Compound; Space group; System; Method; Result; experiment
Ga2AlNP2; -; (010) slab, slab thickness of about 7 Å, surface indexed in the ordered cell; PBE; "a 5.128 Å; b 12.13 Å; nearest-neighbor distance averaged over all atoms 2.048 Å; out-of-plane distance between the outermost atoms 6.218 Å"; -
CrAl3O6; R3; substitutional cadmium impurity at the aluminum site (CdAl) (site 2 of 3), 1-in-12 replacement; PBE; "a 4.915 Å; lattice constant c 13.39 Å; ⟨dNN⟩ (dopant site, 6-fold coordination) 2.234 Å; relative variation of the volume per atom 3.052 %"; -
zirconium diselenide; P2_1/c; -; r2SCAN; "a 6.453 Å; b 6.720 Å; lattice constant c 6.681 Å; β (conventional cell) 99.28 °"; -
Ca2InN; Cmcm; -; PBE; "a 3.510 Å; b 20.42 Å; lattice constant c 5.012 Å"; a = 3.532, b = 20.204, c = 4.969 Å (diffraction, on the paper's own axes)
ThGa2; I4_1/amd; at a (001) biaxial strain of +1.6%; PBEsol; "a 4.278 Å; lattice constant c 14.43 Å"; unstrained ThGa2 (I41/amd): a = 4.237, c = 14.67 Å (diffraction)
Al4Sb3P; P-43m; -; PBEsol; a 5.989 Å; -
GeSi14C; P3m1; substitutional arsenic impurity at the germanium site (AsGe), 1-in-4 replacement; PBEsol; "a 3.753 Å; lattice constant c 24.87 Å; ⟨dNN⟩ (dopant site, 4-fold coordination) 2.402 Å; relative variation of the volume per atom 0.035 %"; -
Nb2CrMnP2; Pmn21; -; PBEsol; "a 3.501 Å; b 6.183 Å; lattice constant c 7.221 Å; crystal density 7.535 g/cc; nearest-neighbor distance averaged over all atoms 2.383 Å; shortest interatomic contact 2.290 Å"; -
cadmium sulfide; -; (11-20) slab, ~8 Å thick; PBE; "a 6.817 Å; b 7.255 Å; nearest-neighbor distance averaged over all atoms 2.497 Å; out-of-plane distance between the outermost atoms 6.587 Å"; -
Sn2S2SeTe; P3m1; -; PBE+D3(BJ); "a 3.800 Å; lattice constant c 24.12 Å"; -
ordered Si0.5Ge0.5; P3m1; substitutional antimony impurity at the germanium site (SbGe) (next to 4 Si), 1-in-16 replacement; PBE; "a 3.995 Å; lattice constant c 12.99 Å; ⟨dNN⟩ (dopant site, 4-fold coordination) 2.601 Å; relative variation of the volume per atom 1.786 %"; -
scandium aluminate; R3m; -; PBEsol; "a 3.206 Å; lattice constant c 17.46 Å; crystal density 3.843 g/cc; nearest-neighbor distance averaged over all atoms 1.911 Å; shortest interatomic contact 1.853 Å"; ScAlO3 (perovskite, Pnma): density 4.28 g/cm³
NaAlGe; P4/nmm; -; PBE; "a 4.192 Å; lattice constant c 7.444 Å"; a = 4.163, c = 7.415 Å (anti-PbFCl type, single crystal, single-crystal XRD)
PdPtSi2; P2_1/m; substitutional silver impurity at the platinum site (AgPt), Ag doping level: 25%; PBEsol; "a 5.585 Å; b 3.536 Å; lattice constant c 6.040 Å; ⟨dNN⟩ (dopant site, 10-fold coordination) 2.694 Å; relative variation of the volume per atom 1.264 %"; -
ordered In0.5Ga0.25Al0.25Sb; P3m1; substitutional zinc impurity at the indium site (ZnIn) (site 2 of 2), 1-in-8 replacement; PBE; "a 4.498 Å; lattice constant c 14.92 Å; ⟨dNN⟩ (dopant site, 4-fold coordination) 2.658 Å; relative variation of the volume per atom -1.803 %"; -
Au3Cd; Pm-3m; -; PBE; "a 4.204 Å; crystal density 15.72 g/cc; nearest-neighbor distance averaged over all atoms 2.973 Å; shortest interatomic contact 2.973 Å"; -